(100)-oriented Ag₂Se surface in #63, 6.9 Å thick film / PBEsol / electron affinity: 4.1 eV
BaAl4 in I4/mmm, (100) surface, 13.7 Å film / PBE / surface energy: 0.8 J/m²
(100)-oriented ordered Hg₀.₂Mg₀.₈Te surface in #82, 10.2 Å thick film / RPBE / ionization energy: 5.5 eV
TaBiBa₂O₆ in #6, neutral hydrogen interstitial defect (Hᵢ), 30-atom host supercell / rev-vdW-DF2 (remark: doubtful: the moment doesn't fit the electron count, so bands are partly filled on this k-mesh) / calculated widest gap near the Fermi level: 1.829 eV / calculated gap between filled and empty levels: 0.000 eV; vs lab value: TaBiBa2O6 (R-3): band gap 3.2 eV (film, 40 nm, optical absorption)
LiNa₂SbO₄ in #187 / PBEsol / lowest optical phonon at the zone centre (negative if imaginary): 100.1 cm⁻¹
Al₃Ga₄InSb₄As₄ in #6 / r2SCAN+D3(BJ) (remark: doubtful: it includes the strain energy of another functional's geometry) / energy of mixing from InGa4Al3As8 and InGa4Al3Sb8 in the Pm structure: 34.01 meV/atom
VNbN2 in P3m1 / PET-OMAD-S (machine-learned potential) / formation energy: -0.9 eV per atom
NbS₂, neutral sulfur vacancy (V_S) in a sheet, 36-atom host supercell, S-rich regime / PET-OMAD-S (machine-learned potential) / formation energy: 1.8 eV
trigonal NbLiO₃ / PBE / volume: 11 Å³ per atom; vs lab value: volume 10.62 Å³/atom (293 K, diffraction)
2H-CdI₂, nanosheet, 2-layer / PBE+D3(BJ) / mean distance to the nearest neighbour: 2.999 Å / height between the outermost atoms: 10.33 Å / mean spacing of the layers: 6.857 Å
Hf2S3Se, neutral Hf vacancy (next to 5 S and 1 Se) in a sheet, 36-atom cell, from the pure elements / r²SCAN / formation energy: 7.5 eV
1T-SnSe2 in P-3m1, sheet, 2 layers / PBE+D3(BJ) / electron affinity: 5.3 eV; vs lab value: SnSe2 (P-3m1): electron affinity 5.18 eV (n-type)
Ba2LaNbO6 in C2/m, (010) surface, 9.2 Å film / PBE / surface energy: 1.0 J/m²
(001)-oriented KSbSe₂ surface in #13, 18.8 Å thick film / HSE06@PBE / electron affinity: 3.6 eV
LiNa₂Sb in #186 / PBEsol / formation energy: -0.4 eV per atom
RbSnCl3 in P21/m / HSE06@PBE / calculated band gap: 3.5 eV
MoP in #156, arsenic on the phosphorus site (As_P), 1-in-18 doping, with -0.8% equibiaxial strain parallel to (0001) / PBEsol / density of states within about 0.4 eV of the Fermi level: 0.387 states/eV per atom
(100)-oriented TiLaLiO₄ surface in #129, 3.8 Å thick film / PBE / surface energy: 0.6 J/m²
AlPO₄ in #82, tin on the aluminum site (Sn_Al), substituted fraction x = 1/5 / HSE06@PBE (remark: doubtful) / calculated widest gap near the Fermi level: 3.355 eV; vs lab value: undoped AlPO4 (phase not stated): optical gap 8.1 eV
VWTa2Ge2Si6 in I4mm / PBE (remark: doubtful: it includes the strain energy of another functional's geometry) / formation energy: -0.3 eV per atom
VSn2 in Fddd, (010) surface, 7.1 Å film / PBE / work function: 4.1 eV
CuAl4 in Immm, (010) surface, 7.7 Å film / rSCAN (remark: doubtful: it includes the strain energy of another functional's geometry) / surface energy: 1.1 J/m²
Bi₂Sb₄Se₃Te₆ in #12, nanosheet, 2-layer / PBE+D3(BJ) / cleavage energy: 0.4 J/m²
NaSbO2 in C2/c, (001) surface, 4.4 Å film / HSE06@PBE / calculated smallest direct gap: 3.673 eV
(112̄0)-oriented Pb₅SSe₂Te₂ surface in #160, 4.4 Å thick film / PBE0 / electron affinity: 2.8 eV
CuSr₂O₃ in #71, neutral strontium vacancy (V_Sr), pure-element reservoirs, 30-atom supercell / r²SCAN (remark: doubtful: it includes the strain energy of another functional's geometry) / formation energy: 6.3 eV
wurtzite MgSe in P63mc, (11-20) surface, 6.3 Å film / PBEsol / surface energy: 0.5 J/m²
CSi₂ in #8 / PET-OMAD-S (machine-learned potential) / volume: 13 Å³ per atom
Mn₂SbPSe₆, nanosheet / PBE / mean distance to the nearest neighbour: 2.439 Å / height between the outermost atoms: 3.559 Å / lattice constant a: 6.518 Å / mean distance from P to its 4 nearest neighbours: 2.368 Å / mean distance from Sb to its 4 nearest neighbours: 2.705 Å
ZrAs in #225, neutral arsenic vacancy (V_As), 32-atom host supercell, Zr-rich regime / MACE-MPA-0 (machine-learned potential) / formation energy: 0.5 eV
Sn₂Zn₂Ni₃ in #12 / PET-OMat-S (machine-learned potential) / bulk modulus: 96 GPa
Pt₃SSe₅ in #146, nanosheet, 1 layer thick / r2SCAN+rVV10 (remark: doubtful) / electron affinity: 4.5 eV